- Pt₃SeS₅, 2D form, ε_biax = +0.75% in plane: PBEsol (remark: doubtful) E_vac − E_VBM 6.3 eV
- ScAu2MnO4 (P-3m1): PBE density of states N(E) averaged over approximately E_F ± 0.2 eV 0.203 states/eV per atom, spin polarisation near the Fermi level 99.98 %, largest local spin magnetic moment μ_spin 3.787 μ_B
- Li3Au (Fm-3m): PBE V/N 16 Å^3/atom; vs experiment: volume = 15.64 Å³/atom (diffraction)
- rhombohedral Zr₅C₂N₃ (No. 166): PET-OMat-S (machine-learned potential) (remark: without LO-TO splitting) highest Γ-point phonon frequency 584 cm-1
- trigonal cadmium zinc sulfide Cd₃ZnS₄ (No. 156), (0001) in-plane biaxial strain of -2.4%: LDA computed E_g^dir 1.014 eV
- orthorhombic Mn-Fe-Co-Ni compound MnFe₂Co₄Ni₅ (No. 25), (001) in-plane biaxial strain of +0.8%: MACE-MPA-0 (machine-learned potential) energy difference ΔE with respect to the unstrained lattice 0.904 meV atom⁻¹, ⟨σ_∥⟩ (tension positive) 1.574 GPa
- CoNiGe (P3m1): BLYP net magnetization 0.1 Bohr magnetons per atom
- Fe2CoPd (R-3m), on the lattice of Fe2CoNi: PBEsol (remark: doubtful) spin polarisation near the Fermi level 20.91 %
- orthorhombic LaTaO₄, (001) in-plane biaxial strain of -3.6%: PBE distance from tantalum to the furthest atom in its first coordination sphere 2.220 Å, perpendicular strain ε_⊥ along the (001) normal 4.166 %
- tetragonal In-Bi compound InBi (No. 129), uniaxially strained by +2.4% along [001], zero transverse strain: PBEsol density of states N(E) averaged over approximately E_F ± 0.2 eV 0.266 states/eV per atom, energy difference ΔE with respect to the unstrained lattice 1.745 meV atom⁻¹, uniaxial stress (tension positive) 0.912 GPa
- monoclinic Pd-Co-Al compound PdCo₅Al₆ (No. 12): PBEsol net magnetization 0.1 Bohr magnetons per atom
- monoclinic SiO₂ (No. 15), ε_[010] = -1.5%, uniaxial: PBEsol energy difference ΔE with respect to the unstrained lattice 0.643 meV atom⁻¹, uniaxial stress (tension positive) -0.398 GPa
- SnGe3 (P-6m2), -1% biaxial strain in the (0001) plane: B3PW91 (remark: doubtful) computed bandgap 0.3 eV
- hexagonal La-Ga compound LaGa₂ (No. 191): PBEsol V/N 23 Å^3/atom; vs experiment: volume = 23.72 Å³/atom (293 K, diffraction)
- monoclinic Sn₃Si₅Ge₈ (No. 8), Cm configuration, 29% heteroatomic pairs: HSE06 (remark: doubtful: it includes the strain energy of another functional's geometry) energy difference ΔE with respect to the Cm arrangement having 50% dissimilar-atom pairs 8.786 meV atom⁻¹
- tetragonal Mg₄SSeTe₂ (No. 111): PBEsol lattice constant a 6.130 Å, c 6.071 Å, calculated density 3.374 g cm⁻³, mean nearest-neighbour distance 2.573 Å, minimum first-shell coordination distance d_min of Mg 2.496 Å, distance from magnesium to the furthest atom in its first coordination sphere 2.752 Å